Crystal; Symmetry; System; Theory; Remark; Result; measured
KBiHf2O6; Pmm2; -3% [010] uniaxial strain; HSE06@PBE; -; calculated E_gap 4.9 eV; -
Zn3GaAlO6; R3m; -1.5% [0001] uniaxial strain; GGA-PBEsol; -; avg. transverse strain εT 0.429 %; -
Cu2GeTe3; Imm2; -1% biaxial strain in the (100) plane; GGA-PBEsol; -; volume per atom 26 Å^3/atom; -
SrTiO3 (strontium titanate); P4mm; -; PET-MAD-S 1.6 (machine-learned potential); -; volume per atom 12 Å^3/atom; SrTiO3 (Pm-3m): volume = 11.85 Å³/atom (diffraction)
Al4Se3S; P3m1; -; PBE+D3; -; calculated E_gap 1.2 eV; -
InGa4AlN6; P3m1; -; GFN1-xTB (tight binding); -; "G_VRH 46.36 GPa; E_VRH 119.5 GPa; c11 159.5 GPa; c12 63.48 GPa; c13 53.96 GPa; c33 190.6 GPa"; -
ScGaN2; R-3m; -; PET-OMat-S (machine-learned potential); -; volume per atom 11 Å^3/atom; -
GeSiN2O; Cm; +2% [010] uniaxial strain; GGA-PBE; -; "lattice parameter a 5.635 Å; unit-cell parameter b 9.350 Å; c lattice constant 5.021 Å; ρ_calc 3.634 g/cm3; average distance from each atom to its closest neighbor 1.727 Å; shortest O–neighbor distance in the first coordination shell 1.656 Å"; -
VSSe; -; sheet; GGA-PBE; -; magnetization M 0.3 μB per atom; -
2H-copper aluminum oxide; P6_3/mmc; -; PBE0; -; calculated E_gap 4.2 eV; -
Heusler MnCo2Si; -; at 7.5 GPa; GGA-PBE; -; volume per atom 11 Å^3/atom; MnCo2Si (Fm-3m) at ambient pressure: volume = 11.09 Å³/atom (diffraction)
SnSSe; -; sheet, both in-plane lattice constants changed by +1.6%; GGA-PBE; doubtful; electron affinity χ 5.7 eV; -
SrZrPd2Bi2; R3m; lattice parameters set to SrZrPd2Sb2 values; GGA-PBEsol; -; "average distance from each atom to its closest neighbor 2.747 Å; Bi-site bond distance averaged over the first neighbor shell 2.774 Å"; -
Sr2HfTiO6; Amm2; -; r²SCAN; doubtful: it includes the strain energy of another functional's geometry; heat of formation -3.6 eV/atom; -
In2SeS; P-6m2; (0001) plane strained biaxially by +1%; PBE+D3(BJ); -; volume per atom 28 Å^3/atom; -
hexagonal Ni2In; P63/mmc; at 4.5 GPa; GGA-PBEsol; -; calculated E_gap 0.0 eV; -